Computed values

formula; symmetry; theory; result; experiment
TiNiP; Pnma; PBEsol; net spin moment 0.0 μ_B/atom; -
calcium zinc oxysulfide; P6₃mc; r²SCAN; calculated energy band gap 3.4 eV; band gap 4.27 eV (powder, diffuse reflectance)
Li₂Mg₂HfSe₅; C2/m; r²SCAN; net spin moment 0.0 μ_B/atom; -
magnesium indium telluride; P-42m; rev-vdW-DF2; ΔEf -0.5 eV per atom; -
Nb₂BN; Cmcm; PBEsol; "Allen–Dynes logarithmic average frequency 25.8 meV; λL (clean limit) 49 nm; coherence length ξ of the defect-free superconductor 311 nm; spread of SC gap Δ(k) over the FS 272 %; λ × mean-squared phonon energy 670 meV²"; -
Ca₃Bi₂Si₃O₁₂; Ia-3d; r²SCAN; ΔEf -2.7 eV per atom; -
LaPtSi; P6₃/mmc; r²SCAN; average volume per atom 22 A^3/atom; -
YbHgSn; P6₃mc; r²SCAN; phonon-limited electrical resistivity at 300 K in the lowest-resistivity direction 33.56 μΩ-cm; -